DFT results

With rev-vdW-DF2, we obtain for SnMoSeTe<sub>3</sub> (P3m1, trigonal) a volume of 27 Å^3/atom.
Calculations on Mg2Zn3O5 (Immm) (at 4 GPa) with PET-OMAD-S (machine-learned potential) yield a volume of 10 Å^3/atom.
With MACE-MPA-0 (machine-learned potential), we obtain for ZrTiN<sub>2</sub>O (Cm, monoclinic) (-0.8% [100] uniaxial strain) a volume of 11 Å^3/atom.
With WC, we obtain for TiHfCN (P4/mmm, tetragonal) (biaxially strained by +1.5% in the (001) plane) a volume of 11 Å^3/atom.
With WC, we obtain for ideal β-cristobalite germania (Fd-3m, cubic) a volume of 21 Å^3/atom. Measurements on GeO2 (P42/mnm) find a volume of 9.26 Å³/atom (diffraction).
Calculations on Sn<sub>2</sub>Pb<sub>3</sub>Si<sub>3</sub> (R3m, rhombohedral) with PBEsol yield a volume of 28 Å^3/atom.
Calculations on InGa<sub>5</sub>N<sub>6</sub> (Cm, monoclinic) with PBEsol yield a volume of 12 Å^3/atom.
With r2SCAN, we obtain for TaNbP2 (Pmm2) a volume of 16 Å^3/atom.
Calculations on GaAlNAs (P3m1, trigonal) with PET-OMat-S (machine-learned potential) yield a volume of 17 Å^3/atom.
Calculations on defect chalcopyrite HgGa2S4 (I-4) with MACE-MPA-0 (machine-learned potential) yield a volume of 24 Å^3/atom. In experiments on it, the volume is 22.21 Å³/atom (diffraction).
Calculations on MnCu<sub>2</sub> (Pnma, orthorhombic) (+3% [100] uniaxial strain) with PBE yield a volume of 13 Å^3/atom.
With SevenNet-l3i5 (machine-learned potential), we obtain for MgCdAlGa<sub>3</sub>O<sub>8</sub> (R3m, rhombohedral) a volume of 11 Å^3/atom.